{"formula": "SrPtWO6", "sg": "P312", "xc": "r2SCAN shifted to the HSE06 gap with spin–orbit coupling", "index of refraction at 589 nm for light polarized perpendicular to the c-axis": 2.36, "real part of the refractive index for E ∥ c at 589 nm": 2.07}
{"formula": "Y4MgCu5", "sg": "P4/mmm", "xc": "DFT (r2SCAN)", "average volume per atom [Å³ per atom]": 19.8}
{"formula": "Ba1 Cu1 Pu1 Te3", "sg": "Cmcm", "xc": "r2SCAN+rVV10", "nearest-neighbour Cu–Te distance [angstrom]": 2.63, "nearest-neighbour Pu–Te distance [angstrom]": 3.07, "nearest-neighbour Ba–Te distance [angstrom]": 3.46}
{"formula": "Ce2 H1 Li1 O3", "sg": "Immm", "xc": "DFT (r2SCAN)", "elastic tensor component C11 [GPa]": 250, "elastic tensor component C12 [GPa]": 48.5, "elastic tensor component C13 [GPa]": 83.3, "elastic tensor component C22 [GPa]": 243, "elastic tensor component C23 [GPa]": 82.0, "elastic tensor component C33 [GPa]": 260}
{"formula": "Mo2 O8 Rb1 Y1", "sg": "P-3m1", "xc": "hybrid DFT (HSE06)", "calculated minimum direct band gap [eV]": 5.57, "calculated E_gap with SO coupling [eV]": 5.53}
{"formula": "Bi2 Cd1 Sr1", "sg": "I4/mmm", "xc": "r2SCAN+rVV10", "real relative permittivity (n² − k²) at 633 nm": 14, "Im(ε) at 633 nm": 12}
{"formula": "CsAlGeSe3", "sg": "Cmcm", "xc": "r2SCAN+rVV10", "average electron effective mass [m0]": 0.21}
{"formula": "Au6 Ba2 Bi1 Ga1", "sg": "C2/m", "xc": "DFT (r2SCAN)", "average Bader charge of Ba [e]": 1.41, "average Bader charge of Au [e]": -0.57, "average Bader charge of Ga [e]": 0.60, "average Bader charge of Bi [e]": 0.02}
{"formula": "Cu1 Rh2 Zr3", "sg": "P4/mmm", "xc": "DFT (r2SCAN)", "4d-projected electron count per Zr site in the occupied bands": 3.0, "occupied Zr 4d band center relative to the Fermi level [eV]": -2.63, "4d-projected electron count per Rh site in the occupied bands": 8.3, "occupied Rh 4d band center relative to the Fermi level [eV]": -3.25, "3d-projected electron count per Cu site in the occupied bands": 9.6, "occupied Cu 3d band center relative to the Fermi level [eV]": -3.30}
{"formula": "Ga11 Ti4 Zn1", "sg": "P4mm", "xc": "DFT (r2SCAN)", "plasma frequency [eV]": 3.84, "√⟨v_F²⟩ [×10⁵ m/s]": 5.62, "resistivity–mean free path product (ρλ) [×10⁻¹⁶ Ω m²]": 20.4, "lowest Drude plasma frequency [eV]": 2.46, "maximum Drude plasma frequency [eV]": 4.37, "ρλ along the most favorable axis [×10⁻¹⁶ Ω m²]": 15.7}
{"formula": "Br4 I1 Pd1", "sg": "P-1", "xc": "r2SCAN+rVV10 shifted to the HSE06 gap", "long-wavelength limit of the optical refractive index n∞": 2.72, "ε_inf": 7.39, "refractive index at 589 nm": 3.75, "long-wavelength Δn": 0.455, "optical birefringence at 589 nm": 1.138, "photon energy hν at the 1 per micron onset of direct absorption [eV]": 1.24}
{"formula": "H12 Ni2 Ra3", "sg": "P-3m1", "xc": "hybrid DFT (HSE06)", "largest magnitude of the magnetisation integrated over one Ni-centred atomic sphere [Bohr magnetons]": 0.51}
{"formula": "C15 CaAl2", "xc": "DFT (r2SCAN)", "reflection dip wavelength λ_dip [nm]": 540, "dip reflectance [%]": 48}
{"formula": "Pa1 S6 Tl2 Tm2", "sg": "C2/m", "xc": "r2SCAN+rVV10 shifted to the HSE06 gap", "principal refractive index at 589 nm (axis nearly normal to the ab plane)": 2.46, "index of refraction at 8° to the a-axis for a wavelength of 589 nm": 2.73, "index of refraction along b at a wavelength of 589 nm": 2.78}
{"formula": "Co2 Ni1 Pd6", "sg": "Fmmm", "xc": "hybrid DFT (HSE06)", "calculated band-gap energy [eV]": 0.00}
{"formula": "Al1 Co1 Ti1 Zn1", "sg": "F-43m", "xc": "hybrid DFT (HSE06)", "calculated band-gap energy [eV]": 0.00}
{"formula": "rock-salt LaN", "measured": "bulk modulus 135 GPa (rocksalt (B1), powder, 300 K, high-pressure XRD)", "xc": "DFT (r2SCAN)", "bulk modulus K [GPa]": 132}
{"formula": "Ca1 Ge1 N1 Sr2", "sg": "P4/mmm", "xc": "r2SCAN+rVV10", "nearest-neighbour Ca–N distance [angstrom]": 2.36, "nearest-neighbour Sr–N distance [angstrom]": 2.59, "nearest-neighbour Sr–Ge distance [angstrom]": 3.50}
{"formula": "Ge1 O6 V2", "sg": "P-1", "xc": "r2SCAN+U", "elastic tensor component C44 [GPa]": 41.3, "elastic tensor component C55 [GPa]": 123, "elastic tensor component C66 [GPa]": 77.1, "elastic tensor component C14 [GPa]": 21.7, "elastic tensor component C15 [GPa]": 20.8, "elastic tensor component C16 [GPa]": -18.6}
{"formula": "Cd1 Hg2 O6 Se1", "sg": "P-1", "xc": "DFT (r2SCAN)", "2p-projected electron count per O site in the occupied bands": 5.0, "band center ε_2p − E_VBM of occupied O states [eV]": -2.78}
{"formula": "Cr1 Ge1 O6 Sb1", "sg": "P42nm", "xc": "r2SCAN+U shifted to the HSE06 gap", "index of refraction at 589 nm for light polarized perpendicular to the c-axis": 2.01, "real part of the refractive index for E ∥ c at 589 nm": 2.13}
{"formula": "Ce2 Se6 Tl3 U1", "sg": "C2/m", "xc": "r2SCAN+rVV10", "electron effective mass along [010] [m0]": 8.9, "effective electron mass in the a direction [m0]": 9.0}
{"formula": "Ba9 In3 N2", "sg": "P-3m1", "xc": "DFT (r2SCAN)", "average volume per atom [Å³ per atom]": 38.5}
{"formula": "Ir3 Zn1", "sg": "Imm2", "xc": "DFT (r2SCAN)", "average volume per atom [Å³ per atom]": 14.0}